DFT results

## SnTaBa<sub>2</sub>O<sub>6</sub> (P4/mmm)
MACE-MPA-0 (machine-learned potential) results
enthalpy of formation: -2.7 eV/atom

## SnZnSe<sub>2</sub> (Pm)
SevenNet-l3i5 (machine-learned potential) results
enthalpy of formation: -0.5 eV/atom

## NiCo<sub>2</sub>Fe (P4/mmm)
DFT (LDA) results
enthalpy of formation: 0.0 eV/atom

## HCaOCl (P63mc)
DFT-r2SCAN results
volume per atom: 16 Å³/atom

## ordered MnNiSe0.5S0.5Te (No. 156), 1 + 1 superlattice
AM05 results
volume per atom: 17 Å³/atom

## BiIn<sub>2</sub>SbS<sub>4</sub> (C2/m)
PET-OMat-S (machine-learned potential) results
volume per atom: 26 Å³/atom

## rock salt BaTe (Fm-3m)
GW (G0W0@PBEsol) results
computed energy band gap: 2.4 eV

## cubic GaLaO<sub>3</sub>
PBE+D3(BJ) results
remark: doubtful: it includes the strain energy of another functional's geometry
enthalpy of formation: -2.7 eV/atom

## CdBr2, sheet, two layers, parallel, Br over Cd
r²SCAN+D3(BJ) results
electron affinity χ: 3.8 eV

## Cu3RhN (Pm-3m)
DFT-PBE results
density: 8.831 g/cm³
average nearest-neighbor distance ⟨d<sub>NN</sub>⟩: 2.094 Å
lattice constant a: 3.867 Å
mean bond length at the Rh site for 12-fold coordination: 2.734 Å

## BiScSe<sub>2</sub>Te, two-dimensional (2D) nanosheet, bilayer, parallel stacking, Te above subsurface Se
PBE+D3(BJ) results
remark: doubtful: the run may have ended in a false, metastable or unconverged electronic or spin state
vacuum work function: 6.2 eV

## PdCs<sub>2</sub>C<sub>2</sub> (P-3m1)
DFT-r2SCAN results
volume per atom: 30 Å³/atom
expt.: volume = 29.02 Å³/atom (diffraction)

## Al<sub>2</sub>CuCo (P4/mmm)
DFT-PBE results
lattice constant a: 2.884 Å
c lattice constant: 6.008 Å
density: 5.861 g/cm³
average nearest-neighbor distance ⟨d<sub>NN</sub>⟩: 2.505 Å
mean bond length at the Co site for 8-fold coordination: 2.475 Å

## BiSbTe3, sheet, two layers, parallel, Te over Te
PET-MAD-S 1.6+D3(BJ) (machine-learned potential) results
interlayer binding energy of the bilayer: 0.181 J m-2

## AuSnAl<sub>6</sub> (P4/mmm), superlattice with a 1 + 1 repeat
PET-OMat-S (machine-learned potential) results
volume per atom: 18 Å³/atom

## GaInS<sub>2</sub>, two-dimensional (2D) nanosheet, 180°-twisted bilayer, S-on-In stacking
PBE+rVV10L results
remark: doubtful
ionisation energy: 6.4 eV

## InSn (P4/mmm), 3 + 3 superlattice
DFT-PBE results
electronic density of states near the Fermi level (within about 0.4 eV): 0.558 states/eV per atom
Drude ħω_p (rms average over x, y and z): 8.491 eV
in-plane Drude plasma frequency: 8.713 eV
intraband plasma energy for polarisation parallel to the c axis: 8.028 eV
ρ × λ (directional average): 8.461 10⁻¹⁶ Ω m²
ρλ perpendicular to the c-axis: 7.808 10⁻¹⁶ Ω m²

## Cr2Se2Te, sheet, two layers, turned 180°, Te over Se
LDA+U results
magnetic moment per atom: 1.2 Bohr magnetons per atom

## Pb2Sn2SeSTe2 (P4/mmm), 1 + 1 superlattice
DFT (LDA) results
computed energy band gap: 0.0 eV

## Ti<sub>2</sub>Ta<sub>2</sub>Si<sub>3</sub>Ge (Pmm2), superlattice with a 2 + 2 repeat
DFT-PBE results
volume per atom: 16 Å³/atom

## monoclinic ordered In0.5Ga0.25Al0.25P (Cm)
PET-OMat-S (machine-learned potential) results
volume per atom: 24 Å³/atom

## Al2PBr (Pmn21)
DFT-PBEsol results
volume per atom: 27 Å³/atom

## NiPtFeMn (R3m)
MACE-MPA-0 (machine-learned potential) results
remark: not the ground state
volume per atom: 13 Å³/atom

## TiZr (P-3m1), superlattice with a 4 + 4 repeat
DFT-PBE results
electronic density of states near the Fermi level (within about 0.4 eV): 1.214 states/eV per atom